DFT results

At the PBE level, the sodium bismuth sulfide NaBiS2 in #141 shows a ρ of 5.133 g/cm^3, an average nearest-neighbor distance of 2.832 angstrom, an a of 5.689 angstrom, a lattice parameter c of 11.84 angstrom and a shortest Bi nearest-neighbor distance of 2.826 angstrom. At the r²SCAN+rVV10 level, alpha-Sn in Fd-3m shows a mean atomic volume of 34.9 Å³/atom. When it is measured, the volume is 34.19 Å³/atom (diffraction). At the r2SCAN level, LiAgF4 in P21/c (+4.5% uniaxial strain along [100]) shows an energy difference ΔE with respect to the unstrained lattice of 4.601 meV per atom and a tension-positive uniaxial stress of 2.575 GPa. According to PBE, wurtzite CuI (uniaxial [0001] strain of +1%) has a ⟨ε⊥⟩ of -0.253 %. At the PBEsol level, HfTa2CN2 in #164 shows a calculated electronic band gap of 0.00 eV. At the PET-MAD-S 1.6 (machine-learned potential) level, the tungsten oxide WO3 in #221 (uniaxial [111] strain of -1.5%) (remark: without LO-TO splitting) shows a highest phonon wavenumber at q = 0 (without LO–TO splitting) of 568 cm-1. According to PBE, the strontium titanium hafnium oxide SrTi2HfO6 in #155 has a net magnetic moment μ of 0.16 Bohr magnetons per atom. According to PBEsol, the vanadium antimonide V3Sb2 in #166 (+1% equibiaxial strain in (0001)) has a calculated electronic band gap of 0.00 eV. Experiment gives unstrained V3Sb2 (R-3m) a band gap of 0 eV (a metal, no gap). According to EAM (force field), Ta7W in Im-3m has a mean atomic volume of 17.7 Å³/atom. At the r2SCAN level, an isolated sheet of molybdenum telluride MoTe2 (+3% in-plane uniaxial strain perpendicular to the shortest lattice vector) shows an ionisation energy of 5.10 eV. At the HSE06@PBE level, MgCdS2 in P3m1 (+1.5% uniaxial strain along [11-20]) shows a calculated electronic band gap of 2.81 eV. According to PBEsol, GeSi6C in Cm has a mean atomic volume of 17.4 Å³/atom. According to LDA, TaWSSe3 in P3m1 (remark: doubtful: it includes the strain energy of another functional's geometry) has a formation enthalpy of -0.78 eV/atom. According to GFN1-xTB (tight binding), cubic diamond (C) (-3% equibiaxial strain in (001)) has an electron band mass of 0.36 m_0. Experimentally, unstrained C (diamond, Fd-3m) has an electron mass of 0.386 m_e (single crystal, conductivity, time-resolved cyclotron resonance). According to PBEsol, the barium strontium hafnium oxide BaSrHf2O6 in #225 (remark: doubtful) has a hole effective mass (harmonic mean over directions) of 1.214 m_0. At the HSE06 level, WMoS2Se2 in #187 (under biaxial strain of +3% in the (0001) plane, other dimensions fixed) shows a calculated Eg^dir of 0.505 eV. Measurements on WMoS2Se2 (alloy, P63/mmc) find an optical gap of 1.74 eV (nanostructure, UV-Vis absorbance). According to PBEsol, intermetallic CeLaRu4 in #216 (under 12 GPa) has a mean atomic volume of 16.7 Å³/atom. At the PET-MAD-S 1.6 (machine-learned potential) level, the tantalum vanadium oxide Ta3VO10 in #6 (+1.5% equibiaxial strain in (100)) (remark: without LO-TO splitting) shows a highest phonon wavenumber at q = 0 (without LO–TO splitting) of 941 cm-1. At the MACE-MPA-0+D3(BJ) (machine-learned potential) level, Cs2GeSe3 in C2/m shows a mean atomic volume of 37.5 Å³/atom. At the revPBE+D3(BJ) level, Rb5CuSe3 in P-62m shows an electron band mass of 0.27 m_0. At the PBE level, Ni2Ge in P63/mmc (on the lattice of Ni2Si) shows a density of states within about 0.2 eV of the Fermi energy of 0.548 states/eV per atom and a largest on-site spin moment of 0.000 μB. According to PW91+U, the sodium iron tin oxide NaFeSn2O6 in #15 (ferromagnetic order) has a net magnetic moment μ of 0.50 Bohr magnetons per atom. At the SevenNet-l3i5 (machine-learned potential) level, the zirconium chromium nitride ZrCr3N4 in #166 shows a polycrystalline shear modulus in the Voigt-Reuss-Hill approximation of 73.55 GPa, a VRH-averaged elastic modulus E of 201.9 GPa, a C11 of 408.4 GPa, a C12 of 297.3 GPa, a C13 of 198.8 GPa and a C33 of 279.3 GPa. At the PBEsol level, Pt4GeSi3 in #6 (uniaxial [100] strain of +1%) shows a mean atomic volume of 15.3 Å³/atom. According to PET-OMat-S (machine-learned potential), intermetallic ZrW2Mo in #10 (remark: without LO-TO splitting) has a highest phonon wavenumber at q = 0 (without LO–TO splitting) of 251 cm-1. According to PBEsol, the indium gallium phosphide InGaP2 in #115 (in the unit cell of InGaAs2) has a calculated electronic band gap of 0.23 eV. In experiments on unstrained Ga0.5In0.5P (alloy, F-43m), the band gap is 1.98 eV. According to PBEsol, the lithium copper bismuth oxide LiCu4BiO4 in #5 (-0.5% equibiaxial strain in (001)) has a maximum distance from Li to its first-shell neighbors of 2.066 angstrom and a perpendicular strain ε⊥ along the (001) normal of 0.443 %. At the LDA (VWN) level, an isolated sheet of platinum selenide PtSe2 (-0.5% in-plane uniaxial strain perpendicular to the shortest lattice vector) shows a hole effective mass (harmonic mean over directions) of 3.200 m_0. According to r2SCAN, the sodium lanthanum tin oxide NaLaSn2O6 in #225 (under 10 GPa) has an a of 7.920 angstrom, a ρ of 6.623 g/cm^3, an average nearest-neighbor distance of 2.144 angstrom, a min. Sn–1NN distance of 1.980 angstrom, a maximum distance from Sn to its first-shell neighbors of 1.980 angstrom and a volume change of -4.930 %. According to PBEsol, TiNbCo4 in Pmma (+2.4% biaxial strain in the (010) plane) has an a of 4.780 angstrom, a cell parameter along the b axis of 4.584 angstrom, a lattice parameter c of 6.761 angstrom, a ρ of 8.441 g/cm^3, an average nearest-neighbor distance of 2.455 angstrom and a maximum distance from Nb to its first-shell neighbors of 2.944 angstrom. At the GFN1-xTB (tight binding) level, the tin lead germanide Sn4PbGe3 in #6 (remark: without LO-TO splitting) shows a highest phonon wavenumber at q = 0 (without LO–TO splitting) of 257 cm-1. At the r²SCAN+rVV10 level, an isolated sheet of NbWS2Se2 (under an in-plane biaxial strain of -0.75%) shows a density of states within about 0.2 eV of the Fermi energy of 0.491 states/eV per atom.